When EuFe2As2 (Fmmm) is measured, the saturation moment per atom is 1.4 μB (in a saturating field, along c, 2 K, SQUID magnetometry).
Task: estimate the DFT-PBEsol result for tetragonal EuFe2As2 (europium iron arsenide) (space group I4/mmm).
Answer: net magnetic moment 1.37 μB/atom

Task: estimate the vdW-DF result for the (110) surface of rock-salt TiN (space group Fm-3m) (7.4 Å film) (remark: doubtful: it includes the strain energy of another functional's geometry).
Answer: surface energy 2.79 J/m2

Experiment gives bulk SiC (cubic 3C zincblende, F-43m) a band gap of 2.4 eV.
Q: What does DFT (LDA) give for the (110) surface plane of 3C-carborundum (space group F-43m) (H-capped slab of thickness 13.9 Å)?
A: The calculated band gap is 1.61 eV.

Q: What does DFT-PBEsol give for C replacing N (CN) in rock-salt zirconium(III) nitride (site fraction 1/16)?
A: The lattice constant a is 4.559 Å, the mean distance from the doped site to its 6 nearest neighbours is 2.269 Å and the change in volume per atom is 0.491 %.

Experimentally, MgGeO3 (C2/c) has a volume of 10.88 Å³/atom (293 K, diffraction).
Q: What does PET-MAD-S 1.6 (machine-learned potential) give for clinopyroxene MgGeO3 (space group C2/c)?
A: The volume is 10.9 Å³/atom.

Q: What does DFT-PBE give for the (10-10) surface plane of trigonal ordered Ta0.5Nb0.5N (space group P-3m1) (film 7.6 angstroms in thickness)?
A: The surface energy is 2.10 J/m2.

Measurements on CuGaTe2 (I-42d) find a formation enthalpy of -168.2 kJ/mol, or -0.4358 eV/atom.
Task: estimate the SevenNet-0+D3(BJ) (machine-learned potential) result for chalcopyrite CuGaTe2 (space group I-42d).
Answer: formation energy -0.21 eV/atom

Q: What does DFT-PBEsol give for trigonal TaWN2 (space group P3m1)?
A: The lattice constant a is 3.029 Å, the lattice constant c is 6.169 Å, the density is 13.31 g/cm³, the mean distance to the nearest neighbour is 1.965 Å and the shortest distance between two atoms is 1.950 Å.

Q: What does MACE-MPA-0 (machine-learned potential) give for tetragonal BaSr3Zr2Sn2O12 (space group I4mm)?
A: The highest zone-centre vibration of the computed cell is 802.5 cm⁻¹.

Measurements on YAlO3 (P63/mmc) find a volume of 12.34 Å³/atom (diffraction).
Q: What does DFT-PBE give for rhombohedral YAlO3 (yttrium monoaluminate) (space group R-3c)?
A: The volume is 10.3 Å³/atom.

Task: estimate the DFT-PBE result for a neutral Cu vacancy defect (VCu) in tetragonal ZrCuSiAs (space group P4/nmm) (32-atom host supercell).
Answer: mean outward shift of the defect site's first shell of neighbours -0.053 Å and largest shift of a host atom 0.068 Å

Q: What does WC give for the (010) surface plane of orthorhombic MgCdZn2O4 (space group Amm2) (film 11.8 angstroms in thickness)?
A: The calculated band gap is 0.00 eV.